Computed values

crystal & space group & system & theory & remark & result & observed \\
\hline
tetragonal strontium selenogallate (SrGa2Se4) & I422 & - & r2SCAN+D4 & - & hole eff. mass (directional harmonic avg.) 0.708 m₀; largest normal-mode wavenumber at the simulation cell's Brillouin-zone center 291.7 1/cm & - \\
orthorhombic Ag3Cd2 & Immm & ε_[001] = -1.5%, uniaxial & LDA (VWN) & - & density of states within about 0.2 eV of the Fermi energy 0.278 states/eV per atom & - \\
rhombohedral Ge2As2S2Te3 & R3m & - & r2SCAN+rVV10 & without LO-TO splitting & highest Γ-point phonon frequency 264 1/cm & - \\
tetragonal ZnAgSc2Ba & I4mm & - & r2SCAN+D3(BJ)+SOC & - & density of states within about 0.2 eV of the Fermi energy 1.077 states/eV per atom & - \\
monoclinic indium monotelluride (InTe) & C2/m & - & DD-r2SCANH+SOC & - & theoretical Eg (direct) 1.467 eV & InTe (I4/mcm): band gap 0.22 eV (polycrystal, optical absorption) \\
cubic AlMgCu6 & Fm-3m & in the Pt6MgAl lattice & HSE06 & - & density of states within about 0.2 eV of the Fermi energy 0.258 states/eV per atom & - \\
A15 PtV3 & - & (001) in-plane biaxial strain of +0.8% & CHGNet 0.3.0 (machine-learned potential) & - & lowest q = 0 optical phonon frequency ν_opt (minus sign if imaginary) -31.78 1/cm & - \\
rhombohedral IrKSe2 & R-3m & - & RS-DDH & - & theoretical Eg (direct) 1.841 eV & - \\
orthorhombic Al4NiTi & Amm2 & - & PBEsol & - & bulk modulus K 121 GPa & - \\
AuSe & C2/m & - & optB88-vdW & - & volume per atom 24.2 Å³/atom & volume 23.02 Å³/atom (diffraction) \\
tetragonal RhV8 & I4/mmm & ε_[001] = +1.2%, uniaxial & r²SCAN & - & lowest q = 0 optical phonon frequency ν_opt (minus sign if imaginary) 144.2 1/cm & - \\
Ca4Ru & Pm-3m & - & PBEsol & without LO-TO splitting & highest Γ-point phonon frequency 203 1/cm & - \\
rhombohedral CdBaS2O8 & R-3 & - & r²SCAN & - & density 4.510 g/cc; mean nearest-neighbour (NN) spacing 1.670 Å; a 5.005 Å; unit-cell edge length c 22.50 Å; mean bond length between the Cd site and its 6 nearest neighbours 2.300 Å & - \\
orthorhombic Ti2PbSrO6 & Pmm2 & - & PBEsol & doubtful & hole eff. mass (directional harmonic avg.) 0.959 m₀ & - \\
tetragonal Cu2Nb & I4/mmm & - & HSEsol & doubtful & average Fermi velocity 6.439 10⁵ m/s & - \\
orthorhombic AuSb & Cmcm & - & PET-OMAD-S (machine-learned potential) & doubtful: it relaxed to a cell whose proportions differ from the given one's by over 8% & lowest q = 0 optical phonon frequency ν_opt (minus sign if imaginary) 65.55 1/cm & - \\
HfTa3P4 & Pm-3m & - & HSE06 & - & bulk modulus K 190 GPa & - \\
orthorhombic Al2In3P2As3 & Imm2 & - & PBEsol & - & volume per atom 24.8 Å³/atom & - \\
hexagonal LiTi6As2 & P-62m & - & PBEsol & doubtful & electron-phonon resistivity at 300 K 121.8 uOhm cm & - \\
rock-salt SnSe & Fm-3m & +2.4% uniaxial strain along [110], other dimensions held & BEEF-vdW & - & total energy per atom referenced to zero strain 3.838 meV atom⁻¹; axial stress under uniaxial loading (tensile positive) 1.753 GPa & - \\
Sb3AlNAs3 & Cm & +1.5% biaxial strain in the (001) plane & PBEsol & without LO-TO splitting & highest Γ-point phonon frequency 660 1/cm & - \\
Ti2Rh & I4/mmm & -2.4% biaxial strain in the (001) plane & SG4 & - & volume per atom 14.5 Å³/atom & - \\
cubic PtNiGe & F-43m & - & WC & - & theoretical band-gap energy 0.00 eV & - \\
tetragonal Ga3Ru4Zr & P4/mmm & - & r²SCAN & - & density of states within about 0.2 eV of the Fermi energy 0.735 states/eV per atom & - \\